DFT results

1. rock salt cobalt monohydride: GGA-PBEsol atomic volume 6 A^3/atom
2. Cd2ZnF6 (space group Immm): PET-MAD-S 1.6 (machine-learned potential) atomic volume 12 A^3/atom
3. Cd3HgSe3Te (space group P3m1): r²SCAN atomic volume 31 A^3/atom
4. MoSSe (space group No. 187), P-6m2-ordered, unlike-pair fraction 30%: PBE+D3(BJ) atomic volume 18 A^3/atom
5. Zn4Te2SSe (space group No. 5), C2 ordering: Stillinger-Weber (force field) atomic volume 25 A^3/atom
6. GeMoS4 (space group No. 74): rev-vdW-DF2 atomic volume 20 A^3/atom
7. SnMg2SiO6 (space group No. 146): r²SCAN atomic volume 10 A^3/atom
8. cubic perovskite lead metastannate (space group No. 221): TPSS atomic volume 14 A^3/atom [experiment: PbSnO3 (Fd-3m): volume 15.39 Å³/atom (diffraction)]
9. SnPdRhMn (space group No. 216), under 15 GPa: PET-OMat-S (machine-learned potential) atomic volume 15 A^3/atom
10. AgAuLa2Sb4 (space group No. 115): PET-OMat-S (machine-learned potential) atomic volume 27 A^3/atom
11. Ti2CaBaO6 (space group No. 25): GGA-PBEsol atomic volume 12 A^3/atom
12. SnSi2Ge3 (space group No. 156), under 3 GPa: GFN1-xTB (tight binding) atomic volume 24 A^3/atom
13. TiTa6SiC4 (space group No. 187): GGA-PBE atomic volume 13 A^3/atom
14. In3Ga (space group Fm-3m): DFT-LDA atomic volume 23 A^3/atom
15. NiCoLa2Se6 (space group No. 148): SevenNet-l3i5 (machine-learned potential) atomic volume 21 A^3/atom
16. Ti2CN (space group No. 59), -0.8% uniaxial strain parallel to [100]: MACE-MPA-0 (machine-learned potential) atomic volume 10 A^3/atom
17. NbTa5N6 (space group No. 44): PET-OMat-S (machine-learned potential) atomic volume 12 A^3/atom
18. AlTc2 (space group No. 139): optB88-vdW atomic volume 14 A^3/atom
19. Al4Ni3Pt (space group No. 146): GGA-PBEsol atomic volume 13 A^3/atom
20. Hf3W3Al2C4 (space group P3m1): PET-OMat-S (machine-learned potential) atomic volume 14 A^3/atom
21. AlIn2AsSb2 (space group No. 156): GGA-PBEsol atomic volume 31 A^3/atom
22. MoPtS4 (space group No. 10), under 1 GPa: optB88-vdW atomic volume 19 A^3/atom
23. WSSe (space group P3m1): r2SCAN+rVV10 atomic volume 19 A^3/atom
24. Al3CuCo (space group No. 156): PET-OMat-S (machine-learned potential) atomic volume 14 A^3/atom
25. ZrGeSiN4 (space group No. 8): PET-OMAD-S (machine-learned potential) atomic volume 11 A^3/atom
26. Al2Sc5N7 (space group No. 166), +1% isotropic strain within the (0001) plane: GGA-PBE atomic volume 11 A^3/atom
27. rutile hafnium(IV) oxide: GGA-PBEsol atomic volume 12 A^3/atom [experiment: HfO2 (P21/c): volume 11.53 Å³/atom (diffraction)]
28. germanium(IV) oxide (space group No. 20): PET-OMAD-S (machine-learned potential) atomic volume 16 A^3/atom [experiment: GeO2 (P42/mnm): volume 9.26 Å³/atom (diffraction)]
29. Cr4AlCuS8 (space group No. 216), -1% isotropic strain within the (111) plane: MACE-MPA-0 (machine-learned potential) atomic volume 17 A^3/atom
30. PbSiGe2 (space group P3m1): MACE-MPA-0 (machine-learned potential) atomic volume 27 A^3/atom
31. GaB2N2P (space group No. 156): rev-vdW-DF2 atomic volume 10 A^3/atom
32. In4P2AsSb (space group Pm), +1.5% uniaxial strain along [001]: GGA-PBEsol atomic volume 29 A^3/atom